DFT results

Task: estimate the r²SCAN result for ordered Na0.5Li0.5Pd3 (No. 12) (ε_biax = -1% in the (001) plane).
Answer: longest Li bond length in the first coordination shell 2.764 angstrom and ε_⊥ (normal to the (001) plane) 1.278 %

Q: What does PBE give for NbWTe4 (P-6m2)?
A: The density of states within about 0.2 eV of the Fermi energy is 0.571 states/eV per atom.

Task: estimate the PBEsol result for Ge3SSeTe (No. 156).
Answer: Debye temperature derived from elastic moduli 266.4 K

Q: What does PBE give for L12 NbZn3?
A: The bulk modulus B_0 is 123 GPa.

Task: estimate the PBEsol result for Li2BiNbO6 (R3) (-0.5% biaxial strain in the (0001) plane).
Answer: unit-cell parameter a 5.195 angstrom, lattice parameter c 14.06 angstrom, density 6.244 g/cm³, ⟨d_NN⟩ 1.964 angstrom, distance from niobium to the closest atom in its first coordination shell 1.925 angstrom and longest Nb bond length in the first coordination shell 2.045 angstrom

Q: What does rigid-ion Morse (force field) give for CoZnO2 (No. 187) (remark: doubtful: it relaxed to a cell whose proportions differ from the given one's by over 8%; without LO-TO splitting)?
A: The highest Γ-point phonon frequency is 626 1/cm.

Task: estimate the PBE result for VNbO4 (No. 119) (spin polarization neglected).
Answer: density of states within about 0.4 eV of the Fermi energy 0.467 states/eV per atom

Q: What does PBE+U give for SrCa2Fe2O5 (No. 71)?
A: The unit-cell parameter a is 3.386 angstrom, the lattice parameter b is 3.947 angstrom and the lattice parameter c is 20.61 angstrom.

Q: What does PBE give for tetragonal Be12Ti (ε_biax = +1.5% in the (100) plane)?
A: The lattice parameter c is 4.228 angstrom, the density is 2.259 g/cm³, the ⟨d_NN⟩ is 2.182 angstrom, the distance from titanium to the closest atom in its first coordination shell is 2.557 angstrom, the longest Ti bond length in the first coordination shell is 2.811 angstrom and the ε_⊥ (normal to the (100) plane) is -0.170 %.
In the lab, unstrained Be12Ti (D2b, I4/mmm) shows a = 7.35, c = 4.19 Å (alternative cell to larger D2a cell). In the lab, unstrained Be12Ti (I4/mmm) shows a density of 2.26 g/cm³ (X-ray density).

Task: estimate the PBE result for a 2D sheet of KGaSSe.
Answer: density of states within about 0.2 eV of the Fermi energy 1.403 states/eV per atom

Q: What does PBE+D3 give for ordered Mg0.75Zn0.25O (No. 65)?
A: The formation energy per atom is -2.46 eV/atom.

Q: What does LDA give for MoV3Se8 (No. 12) (ε_biax = -0.8% in the (001) plane)?
A: The density of states within about 0.4 eV of the Fermi energy is 0.726 states/eV per atom, the spin polarisation near the Fermi level is 3.95 % and the largest local magnetic moment (spin contribution) is 0.873 μB.

Task: estimate the PBE result for AlB5N6 (P31m).
Answer: calculated minimum direct band gap 5.155 eV

Task: estimate the PBE result for Ba2LaRuO6 (No. 12) (P = 5 GPa).
Answer: largest local magnetic moment (spin contribution) 1.982 μB and ΔH relative to R-3 -0.060 meV/atom
In the lab, Ba2LaRuO6 (C2/m) at ambient pressure shows an ordered moment of 1.96 μB (for Ru, give or take 0.1, by neutron diffraction).

Task: estimate the WC result for SrTi2GeO6 (P4/mmm) (at 6 GPa).
Answer: calculated band gap E_g 2.04 eV

Task: estimate the PET-OMAD-S (machine-learned potential) result for NaCdP (No. 186).
Answer: minimum optical phonon frequency ω_min at the Γ point (imaginary modes negative) 34.99 1/cm

Q: What does r²SCAN give for α-cesium tin iodide (uniaxial [001] strain of -1.6%)?
A: The V/N is 48.1 Å³/atom.
As measured, unstrained CsSnI3 (Pnma) has a volume of 43.59 Å³/atom (300 K, diffraction).

Task: estimate the PBE result for aluminum niobate (AlNbO4) (No. 115) (P = 5 GPa) (remark: doubtful).
Answer: m_e* 0.72 m0

Q: What does PBEsol give for CaZnO2 (No. 115) (ε_biax = +0.75% in the (001) plane) (remark: without LO-TO splitting)?
A: The highest Γ-point phonon frequency is 474 1/cm.

Q: What does SevenNet-0 (machine-learned potential) give for manganese telluride (MnTe) (No. 166)?
A: The V/N is 23.9 Å³/atom.
As measured, MnTe (P63/mmc) has a volume of 24.89 Å³/atom (diffraction).

Task: estimate the PBE result for In2GaPAs2 (No. 71) (P = 2 GPa).
Answer: density of states within about 0.2 eV of the Fermi energy 0.517 states/eV per atom

Q: What does r²SCAN give for KYHf2O6 (Amm2)?
A: The V/N is 13.6 Å³/atom.

Task: estimate the LDA result for Ti2Ta2NbVC6 (Amm2) (-4.5% uniaxial strain along [001]).
Answer: density of states within about 0.4 eV of the Fermi energy 0.391 states/eV per atom

Task: estimate the PBEsol result for ordered Hf0.25Ti0.25Zr0.5O2 (No. 111) (uniaxial [001] strain of -1%).
Answer: mean strain normal to the load axis 0.285 %

Task: estimate the PBEsol result for CoRuNi2 (No. 12).
Answer: calculated band gap E_g 0.00 eV

Task: estimate the LDA result for ordered GaSe0.25S0.75 (No. 156).
Answer: calculated band gap E_g 1.17 eV

Task: estimate the PBE result for CuBeP (No. 129).
Answer: density 4.708 g/cm³, ⟨d_NN⟩ 2.243 angstrom, unit-cell parameter a 3.542 angstrom, lattice parameter c 5.822 angstrom and ⟨d⟩ from the Cu site to its 9 NNs 2.683 angstrom

Task: estimate the HSE06 result for Cu3TaAs2I2 (No. 35) ((010) in-plane biaxial strain of +1.5%, no out-of-plane cell relaxation).
Answer: calculated minimum direct band gap 1.616 eV

Task: estimate the MACE-MPA-0 (machine-learned potential) result for Fe3Sn (Fm-3m).
Answer: V/N 13.7 Å³/atom
In the lab, Fe3Sn (P63/mmc) shows a volume of 13.98 Å³/atom (diffraction).

Task: estimate the PBE result for CaRh2 (No. 227).
Answer: V/N 18.0 Å³/atom

Q: What does HSE06 give for ordered ScAl0.5Ga0.5O3 (No. 146) (ε_biax = +3.6% in the (0001) plane)?
A: The calculated band gap E_g is 5.34 eV.

Q: What does r²SCAN give for PtSi (Pm-3m)?
A: The formation energy per atom is -0.13 eV/atom.
Experimentally, PtSi (Pnma) has a formation enthalpy of -0.62 eV/atom (298.15 K).